Computed values

At the Vashishta (force field) level, β-carborundum (pressure: 12 GPa) shows a volume per atom of 10 Å³/atom. Experimentally, SiC (F-43m) at ambient pressure has a volume of 10.35 Å³/atom (diffraction).
According to r2SCAN, a freestanding sheet of MoHfTe4 (both in-plane lattice constants changed by -0.8%) has a mean nearest-neighbor separation of 2.778 Å, a thickness between the outermost atoms of 3.838 Å, a shortest bond length from Hf to its first coordination sphere of 2.832 Å and a distance from Hf to its farthest first-shell neighbor of 2.928 Å.
At the HSE06@PBE level, GaAuBr4 in C2/m, no. 12 (pressure: 3 GPa) shows a calculated bandgap energy of 2.2 eV.
At the PET-OMat-S (machine-learned potential) level, Ga2Sb2PAs3 in Cm shows a volume per atom of 25 Å³/atom.
According to PBE+D3(BJ), Cd3Ga2SnO8 in Cm (-2% biaxial strain in the (100) plane) has a me* of 0.13 m0.
According to PBE, Zn3Cr2Li3 in P4mm, no. 99 (biaxially strained by +0.5% in the (001) plane) has a volume per atom of 16 Å³/atom.
At the r2SCAN+rVV10 level, ReTiTe4 in P-6m2, no. 187 (pressure: 1.5 GPa) shows a N(E) within ~0.2 eV of EF of 0.664 states/eV per atom.
At the Stillinger-Weber (force field) level, ordered Cd0.5Hg0.5S0.5Se0.5 in R3m, no. 160 (pressure: 1 GPa) shows a lowest zone-centre optic mode frequency (negative when imaginary) of 68.17 cm-1.
At the PBE level, NaSc2AuO4 in C2/m (-1.6% uniaxial strain along [100]) shows an energy relative to the unstrained structure of 1.982 meV per atom and a uniaxial stress (tension positive) of -2.474 GPa.
At the r2SCAN level, titanium monoaluminide in P4/nmm, no. 129 ([100] axis strained by -1.5%, remaining dimensions unchanged) (remark: doubtful) shows a mean Fermi speed of 2.631 10⁵ m/s.
At the PBE level, MnNbP2 in P-3m1 shows a formation energy from the elements of -0.7 eV/atom.
At the revTPSS level, AlInO3 in R3c (remark: doubtful: it includes the strain energy of another functional's geometry) shows a formation energy from the elements of -2.3 eV/atom.
According to PBEsol, Fe2MoB4 in Immm, no. 71 (-0.75% uniaxial strain parallel to [001]) has a N(E) within ~0.2 eV of EF of 0.527 states/eV per atom, a near-EF spin polarization of -60.77 %, a highest spin moment of any atom of 0.701 Bohr magnetons, an energy relative to the unstrained structure of 0.726 meV per atom and a uniaxial stress (tension positive) of -3.829 GPa.
At the r2SCAN level, Ni2Co3Si10 in C2/m, no. 12 (-1% uniaxial strain parallel to [100]) shows a N(E) within ~0.4 eV of EF of 0.204 states/eV per atom, an energy relative to the unstrained structure of 1.023 meV per atom and a uniaxial stress (tension positive) of -2.707 GPa.
According to PBE, tetragonal perovskite potassium trifluorochromate(II) has a net spin moment of 0.8 Bohr magnetons per atom.
At the HSE06 level, titanium(II) chloride in P-3m1, no. 164 (pressure: 0.5 GPa) shows a highest spin moment of any atom of 0.155 Bohr magnetons.
According to r2SCAN, Pb5SiC2 in P3m1, no. 156 (biaxially strained by -0.75% in the (0001) plane) has a calculated bandgap energy of 0.0 eV.
At the PBEsol level, magnesium metasilicate in Cm, no. 8 (remark: doubtful) shows a lattice parameter a of 12.18 Å and a c-axis lattice parameter of 5.988 Å.
At the MACE-MPA-0 (machine-learned potential) level, AlN in Fm-3m shows an energy relative to wurtzite of 173.4 meV per atom.
At the PBEsol+SOC level, cubic ZrO2 in Fm-3m (at 3 GPa) shows a calculated Eg (direct) of 3.799 eV. In the lab, ZrO2 (monoclinic, P21/c) at ambient pressure shows a smallest direct gap of 5.3 eV (electron energy loss spectroscopy).
According to WC, cubic perovskite lead(II) titanate has a calculated Eg (direct) of 1.623 eV.
At the optB88-vdW level, HfSnS2Se2 in P3m1, no. 156 shows a calculated Eg (direct) of 1.324 eV.
According to LAK, NbFePb2O6 in P4/mmm, no. 123 has a net spin moment of 0.5 Bohr magnetons per atom.
According to PBE+U, Fe4Li2OF8 in Cc, no. 9 has a volume per atom of 12 Å³/atom.